{"compound": "TaRhAgCu", "space_group": "F-43m", "method": "HISS", "electronic density of states near the Fermi level (within about 0.2 eV) [states/eV per atom]": 0.695, "mean carrier speed at the Fermi energy [10⁵ m/s]": 3.742}
{"compound": "luzonite Ga3AlAs4", "space_group": "P-43m", "method": "HSE06", "calculated band gap Eg [eV]": 1.70, "observed": "Ga0.75Al0.25As (alloy, F-43m): band gap 1.81 eV (film, 300 K, direct, reflectivity)"}
{"compound": "VIr5", "space_group": "P4/mmm", "method": "LDA", "electronic density of states near the Fermi level (within about 0.2 eV) [states/eV per atom]": 0.885}
{"compound": "Sr2Al4Te5Se3", "space_group": "P1", "method": "PBEsol", "static dielectric constant κ": 11.4}
{"compound": "Ca3InN", "space_group": "Pm-3m", "method": "PBEsol", "E_f [eV atom⁻¹]": -0.71}
{"compound": "H5NCl2", "space_group": "Imm2", "method": "HSE06+D3", "length of lattice vector a [Å]": 5.469, "cell length b [Å]": 5.942, "c-axis lattice parameter [Å]": 6.857, "density ρ [g/cm^3]": 1.341, "mean distance to the closest neighbouring atom [Å]": 1.218}
{"compound": "MgSn5Te6", "space_group": "C2/m", "method": "M06-SX", "calculated lowest direct band-gap energy E_dir [eV]": 0.626}
{"compound": "HfTi2Ga", "space_group": "P4/mmm", "method": "PBEsol", "electronic density of states near the Fermi level (within about 0.2 eV) [states/eV per atom]": 0.889, "G_VRH [GPa]": 66.64, "VRH-averaged elastic modulus E [GPa]": 169.2, "elastic tensor component C11 [GPa]": 183.3, "elastic tensor component C12 [GPa]": 97.91, "elastic tensor component C13 [GPa]": 90.44}
{"compound": "MgPt2In", "space_group": "I4/mmm", "method": "HSE06", "elastic tensor component C13 [GPa]": 128.6, "elastic tensor component C33 [GPa]": 220.2, "elastic tensor component C44 [GPa]": 78.99, "ν_VRH": 0.314, "longitudinal wave velocity of the polycrystalline aggregate [km s⁻¹]": 4.238, "speed of sound (shear waves, polycrystal) [km s⁻¹]": 2.207}
{"compound": "TaCo2Cu", "space_group": "P4/mmm", "method": "SevenNet-l3i5 (machine-learned potential)", "lowest q = 0 optical phonon frequency ν_opt (minus sign if imaginary) [1/cm]": 110.1}
{"compound": "ordered Hf0.5Zr0.5N", "space_group": "P-3m1", "method": "PBEsol", "lowest q = 0 optical phonon frequency ν_opt (minus sign if imaginary) [1/cm]": 101.8, "phonon-limited basal-plane resistivity at 300 K [μΩ-cm]": 26.90, "ρc (phonon-limited, 300 K) [μΩ-cm]": 7.288, "electron-phonon interaction constant lambda": 0.351, "electron mean free path (EMFP) at 300 K [nm]": 9.756}
{"compound": "ScRhCuSi2", "space_group": "I-4m2", "method": "LDA", "calculated band gap Eg [eV]": 0.00}
{"compound": "SrN3Br", "space_group": "P21/m", "system": "same cell size and shape as SrN3Cl", "method": "HSE06+BSE", "Eb (lowest direct exciton) [eV]": 1.814, "589 nm refractive index with excitonic contributions included": 2.041}
{"compound": "YTeF", "space_group": "P-6m2", "method": "LDA", "calculated band gap Eg [eV]": 0.49}
{"compound": "WIr", "space_group": "P4/mmm", "method": "LDA", "cell volume per atom [Å³ per atom]": 14.5, "observed": "WIr (Pmma): volume 14.78 Å³/atom (diffraction)"}
{"compound": "AgAuCdSiS4", "space_group": "I-4", "method": "r²SCAN", "mh* (harmonic average over directions) [m0]": 0.859}